Computed values

- alpha-SnO (P4/nmm), sheet, 2 layers: r2SCAN IP 4.70 eV [expt.: SnO (P4/nmm): ionisation energy = 4.65 eV (film, p-type, measured in air, photoelectron spectroscopy in air)]
- copper hafnium antimonide (CuHf2Sb3) (P-4m2), point defect Zn_Cu, 1/4 substitution: PET-MAD-S 1.6 (machine-learned potential) energy of substitution -0.38 eV
- wolframite-type ZnWO4(0 0 1) surface, 10.0 Å slab: LDA calculated band gap E_g 3.11 eV
- Pb3Sn2SSe4 (R3m), (11-20) surface, 8.5 Å film: MACE-MPA-0 (machine-learned potential) specific surface energy 0.17 J/m2
- Ga3Al3As5Sb (P3m1), point defect Ge_Ga (site 3 of 3), Ge doping level: 11.1%: PBE (remark: doubtful) total spin moment per cell 0.367 μ_B, largest local spin magnetic moment μ_spin 0.037 μ_B
- 4H-SiC(10-10) surface (P63mc), H-capped slab of thickness 10.7 Å: HSE06 calculated direct gap E_g,dir 3.572 eV [expt.: bulk SiC (3C, F-43m): smallest direct gap = 6.0 eV (298 K)]
- MoSeTe (Pnma), isolated sheet, N = 2 layers: HSE06 calculated band gap E_g 1.57 eV
- potassium palladium chloride (K2PdCl6) (Fm-3m), point defect O_Cl, 1/24 substitution: PBE (remark: doubtful) total spin moment per cell 1 μ_B, largest local spin magnetic moment μ_spin 0.702 μ_B
- niobium tungsten silicide (NbWSi4) (Cmmm), point defect Nb_W^{×}, 36-atom supercell, referenced to the pure elements: PBEsol E_form -0.30 eV
- alpha-GeSe (Pnma), isolated sheet, N = 2 layers: LDA calculated band gap E_g 0.69 eV [expt.: GeSe (Pnma): band gap = 1.26 eV (nanostructure, 4 layers, diffuse reflectance)]
- scandium zinc aluminum oxide (ScZnAlO4) (R3m), (11-20) slab, 8.0 Å slab: PBE EA 2.30 eV
- CoPd (R-3m), (11-20) surface, 9.2 Å film: LDA work function 4.63 eV
- yttrium nitride (YN), slab model of the (001) surface, ~7 Å thick: LDA calculated direct gap E_g,dir 0.159 eV
- fluorite-type CoSi2 (Fm-3m): PBEsol a-axis length 5.327 Å, D_calc 5.059 g/cc, average distance from each atom to its closest neighbor 2.306 Å, min. internuclear distance 2.306 Å [expt.: a = 5.364 Å (cubic), density = 4.94 g/cm³ (cubic, theoretical density)]
- indium gallium aluminum arsenide (InGaAlAs3) (Imm2): HSE06@PBE calculated band gap E_g 1.21 eV
- beta-Si3N4, point defect O_N (site 2 of 2), O doping level: 12.5%: PBEsol a-axis length 7.744 Å, unit cell dimension c 2.896 Å, ⟨d⟩ from the doped site to its 3 NNs 1.819 Å, relative change in volume per atom 2.514 %
- gallium aluminum phosphide (Ga4AlP5) (Imm2), (1 0 0) slab, 3.9 Å slab: PBE+D4 IP 5.87 eV
- chromium lead oxide (CrPb2O5) (C2/m), point defect Cr_Pb^{×} (5-fold site), 32-atom supercell: r2SCAN total spin moment per cell 4 μ_B, largest local spin magnetic moment μ_spin 2.365 μ_B
- magnesium vanadium chromium oxide (MgVCrO4) (Imma), point defect Vac_Mg^{×}, 28-atom supercell: PBEsol total spin moment per cell 6.001 μ_B, largest local spin magnetic moment μ_spin 2.673 μ_B
- As2SSe2 (Cm), isolated sheet, N = 2 layers: MACE-MPA-0+D3(BJ) (machine-learned potential) cleavage energy 0.35 J/m2
- InAlPAs (R3m), (11-20) surface, 4.0 Å film: HSE06 IP 5.99 eV
- TaVRu2 (P4/mmm), (110) surface, 4.1 Å film: PBE (remark: doubtful: it includes the strain energy of another functional's geometry) specific surface energy 2.48 J/m2
- HfSSe (P3m1), isolated sheet, 1L nanosheet: LDA IP 5.92 eV
- In2AlAs3 (Pm): PBEsol (remark: doubtful: the gap is so narrow that the bands may be inverted) electron effective mass 0.03 m₀
- ScAlO3 (R3c), (11-20) surface, 10.1 Å film: BLYP IP 6.47 eV
- Cd2HgS2Se (P3m1): BLYP calculated direct gap E_g,dir 0.265 eV
- tetragonal SrTiO3(1 0 0) surface, 11.1 Å slab: PBE average distance from each atom to its closest neighbor 2.004 Å, distance between the top and bottom atomic planes of the slab 10.43 Å, min. internuclear distance 1.769 Å
- NbGe2 (I4/mmm), (001) surface, 17.0 Å film: r2SCAN (remark: doubtful: it includes the strain energy of another functional's geometry) specific surface energy 1.20 J/m2
- magnesium cadmium sulfide (Mg4CdS5) (I-4m2): PET-OMAD-S (machine-learned potential) C44 25.33 GPa, ν (Hill average) 0.363, speed of sound (longitudinal, polycrystalline) 5.454 km/s, v_t (polycrystal) 2.532 km/s, elastic Debye temperature θ_D 298.7 K
- magnesium zinc oxide (Mg5ZnO6) (P2/m), point defect N_O (site 1 of 4), 1/12 substitution: PBE+D3(BJ) calculated maximum gap around the Fermi energy 2.353 eV, calculated energy separation between the highest filled and lowest empty states 0.000 eV
- hafnium titanium silicide (HfTi3Si8) (Amm2), point defect V_Ti^{×} (site 2 of 2), 36-atom supercell: PBEsol density of states within about 0.4 eV of the Fermi energy 0.267 states/eV per atom
- cadmium mercury zinc sulfide (CdHgZnS3) (Imm2), (0 1 0) slab, 5.9 Å slab: PBE0@PBE calculated direct gap E_g,dir 3.123 eV